Computed values

PBEsol+D3(BJ) gives ClCs3F2(10-10) surface (P-3m1, trigonal) (7.6 Å film) a theoretical VBM–CBM gap of 4.37 eV.
DFT (r2SCAN) predicts that the (11-20) surface of Mg4Rh2SnGe (P-6m2) (8.8 Å film) has a DOS within ~0.2 eV of E_F of 0.390 states/eV per atom.
DFT (PBEsol) predicts that the (100) surface of germanium oxide (GeO2) (Pna2_1, orthorhombic) (5.2 Å film) has a theoretical minimum direct band gap of 3.458 eV. Experiment gives bulk GeO2 (rutile, P42/mnm) a band gap of 4.68 eV (10 K, optical absorption).
SevenNet-0 (machine-learned potential) gives As2In3P (Imm2, orthorhombic) a modulus of rigidity (Hill average) of 19.56 GPa, an E_VRH of 51.45 GPa, a ν_VRH of 0.315, a Vickers hardness (empirical model) of 2.954 GPa, a longitudinal wave velocity of the polycrystalline aggregate of 3.757 km s⁻¹ and an aggregate shear-wave velocity V_S of 1.953 km s⁻¹.
DFT (r2SCAN) predicts that an Au_Cu center in CaCu2Ga3 (P6/mmm, hexagonal) (1 in 12) has a unit-cell edge length a of 5.333 angstrom, a lattice constant c of 4.083 angstrom, a mean dopant–neighbour distance over the 6 closest atoms of 2.638 angstrom and a per-atom volume change ΔV/V_0 of 1.395 %.
DFT (r2SCAN) predicts that Nb2O6Ta(001) surface (P4_2/mnm, tetragonal) (8.7 Å film) has a work function of 3.20 eV.
HISS predicts that Ti2BrI5 (Amm2) has a maximum spin magnetic moment on a single atom of 0.947 μ_B.
DFT (r2SCAN) gives a B_O center in eta-carbide-type Cu2OTi4 (1 in 4) a unit-cell edge length a of 11.46 angstrom, a mean dopant–neighbour distance over the 6 closest atoms of 2.164 angstrom and a per-atom volume change ΔV/V_0 of 1.926 %.